DFT results

We ran r2SCAN + spin-orbit coupling on BiSb$_{3}$Te$_{6}$ in #11 and found that its r²SCAN bandgap including SOC is 0.00 eV. Measurements on BiSb3Te6 (alloy, R-3m) find a band gap of 0.17 eV (FTIR absorption edge).
When Cs$_{2}$U$_{3}$RuO$_{12}$ in #166 is calculated with r2SCAN, the splitting between the top valence band and the next same-spin band is 0.52 eV.
When ZrFeAl4 in Pmma is calculated with r2SCAN, the largest local spin moment inside an integration sphere is 1.05 μB.
When HfTaFe2 in P4/mmm is calculated with r2SCAN (remark: metallic, and in good metals electrons carry most of the heat), the Pugh ratio (K/G) is 2.39, the longitudinal speed of sound is 4.68 km s⁻¹, the v$_{t}$ is 2.43 km s⁻¹, the v$_{m}$ is 2.72 km s⁻¹, the T$_{Debye}$ is 329 K and the κ$_{ph}$,min is 0.88 W m⁻¹ K⁻¹.